When ZrTa2C2 (Immm) is calculated with DFT (r2SCAN), the ρ_calc is 11.36 g/cm3, the energy relative to the most stable decomposition products is 50 meV/atom, the crystal binding energy relative to isolated atoms is 8.14 eV per atom and the D(EF) is 0.29 per eV per atom.

We ran PBEsol, with HSE06's band energies on GeBr2 (P21/m) (carriers: electrons) and found that its electron mobility μe along the most favorable axis, from full electron–phonon matrix elements is 160 cm²/(V s), its weighted electron mobility μ(m*_DOS/me)^(3/2) is 28 cm²/(V s), its electron transport relaxation time τe is 12 fs, its abs(S) at ne = 10¹⁸ cm⁻³ (same model) is 400 uV/K, its percentage of n-type resistivity due to acoustic-phonon scattering, rounded to the nearest 5% is 10 % and its electron density-of-states effective mass (HSE06) is 0.50 m_e.

When the (112) surface of Ba3PtS2 (I4/mmm) is calculated with DFT (r2SCAN), the surface formation energy is 0.51 J m⁻².

We ran DFT (r2SCAN) on the Tb-Al compound Tb3Al (#221) (remark: 4f moments left out; the magnetic order is undecided) and found that its largest local moment is 0.16 Bohr magnetons, its magnetization is 0.08 T, its absolute spin polarisation at the Fermi level is 5 % and its energy change from FM to the most stable non-FM ordering is 2 meV per magnetic atom.

We ran DFT (r2SCAN) on AlN (Fm-3m) (temperature: 300, grain: 20) and found that its c-axis phonon thermal conductivity κph at room temperature (Boltzmann transport equation, r²SCAN meta-GGA) is 75.39 W/m·K. As measured, AlN (hexagonal, P63mc) has a thermal conductivity of 285 W/(m K).

We ran DFT (r2SCAN) on IrSeTe (#62) and found that its computed band-gap energy is 0.37 eV.

We ran a learned potential, quasi-harmonic to first order, on a structure that the potential relaxed and DFT didn't on the magnesium manganese oxide MgMnO2 (#166) and found that its direction-averaged linear CTE at room temperature (MLIP) is 11.3 ppm/K, its MLIP-predicted mean CLTE, 300 K to 1000 K is 13.2 ppm/K, its Grüneisen parameter γ at room temperature (MLIP) is 1.66, its thermal pressure coefficient at room temperature from a machine-learning potential is 5.44 MPa/K, its linear thermal expansion coefficient along the a axis at room temperature from a machine-learning potential is 11.4 ppm/K and its αb (300 K, MLIP) is 11.4 ppm/K.

When the scandium tungsten oxide Sc2WO6 (#136) is calculated with r2SCAN+U, the magnetic moment is 0.00 μ_B/atom.

We ran DFT (r2SCAN) on xenotime yttrium orthophosphate (temperature: 300, grain: 20) and found that its c-axis phonon thermal conductivity κph at room temperature (Boltzmann transport equation, r²SCAN meta-GGA) is 22.51 W/m·K. In experiments on YPO4 (I41/amd), the thermal conductivity is 12.02 W/(m K) (polycrystal, 98% dense, 293 K, from thermal diffusivity and specific heat).

When K2NaSbSeS3 (Cmc21) is calculated with DD-r2SCANH with spin-orbit coupling, the offset of the lowest direct gap above the band gap computed with DD-r²SCANH is 0.00 eV.

When 2H-silver cobalt oxide (#194) (temperature: 300) is calculated with r2SCAN+U, the κL along c at room temperature (r2SCAN+U, phonon BTE) is 44.48 W/m·K.

When B2O6ScY (#148) is calculated with hybrid DFT (HSE06), the computed lowest direct bandgap is 6.61 eV.

We ran hybrid DFT (HSE06) on InPSZn (#160) and found that its n-type Fermi surface complexity factor Nv*K* from HSE06 is 0.9, its effective mass m* of electrons along the axis of smallest mass from the HSE06 hybrid functional is 0.16 m_e, its maximum eigenvalue of the electron effective mass tensor at the HSE06 level is 0.18 m_e, its minimum same-k energy spacing from the lowest conduction band to the next near the conduction band minimum in HSE06 is 1.21 eV, its assured Fermi surface complexity factor for electrons from HSE06 is 0.9 and its assured conduction-band density of states effective mass at the HSE06 level is 0.16 m_e.

We ran hybrid DFT (HSE06) on the barium indium tantalum sulfide Ba2InTaS6 (#14) and found that its computed lowest direct bandgap is 1.79 eV.

We ran DFT (r2SCAN) on the lanthanum aluminum telluride La3AlTe6 (#36) (temperature: 300) and found that its largest principal value of the r2SCAN BTE lattice thermal conductivity tensor at room temperature is 1.49 W/m·K, its average LTC at room temperature excluding isotope scattering, from r2SCAN Boltzmann transport calculations is 1.40 W/m·K, its proportion of heat-carrying phonon scattering due to four-phonon interactions in an r2SCAN BTE calculation at room temperature is 5.5 %, its phonon mean-free-path at a normalised accumulated thermal conductivity of 0.5 at room temperature (Peierls–Boltzmann equation, r²SCAN) is 46.3 nm, its lattice thermal conductivity along the a axis at room temperature from the Boltzmann transport equation with r2SCAN is 1.49 W/m·K and its κL along b at room temperature (r2SCAN, phonon BTE) is 1.22 W/m·K.

When the La-Pd-Al compound La2Pd4Al5 (#69) is calculated with DFT (r2SCAN), the average volume per atom is 19.5 Å³ per atom.